rock salt rubidium bromide, at the r2SCAN+rVV10 geometry
functional: r2SCAN+rVV10 with independent particles and HSE06's gap
ε_inf: 2.56
experiment: electronic permittivity = 2.34

ScF3 (space group Pm-3m)
functional: r2SCAN
ε_inf: 2.12

perchlorate of potash (space group Pnma)
functional: r2SCANh
ε_inf: 2.16

scheelite-type PbWO4 (space group I41/a), on the r2SCAN+D4 structure
functional: r2SCAN
ε_inf: 4.57
experiment: electronic permittivity = 4.3 (single crystal, in the basal plane, 293 K, infrared reflectivity oscillator fit)

nickel monoxide (space group Fm3̄m)
functional: revPBE+D3
remark: D3 may have made this false
ε_inf: 15.9
experiment: electronic permittivity = 5.43

CsCl-type caesium iodide, at the r2SCAN+rVV10 geometry
functional: r2SCAN+rVV10 with independent particles and G0W0's gap
ε_inf: 3.06
experiment: electronic permittivity = 3.09 (298 K)

WCoBa₂O₆ (space group Fm3̄m)
functional: RPBE
ε_inf: 6.61

indium monoiodide (space group Cmcm), at the r2SCAN+rVV10 geometry
functional: r2SCAN with spin-orbit coupling
remark: by independent particles and with the shift to HSE06's gap
ε_inf: 9.08
experiment: electronic permittivity = 7.7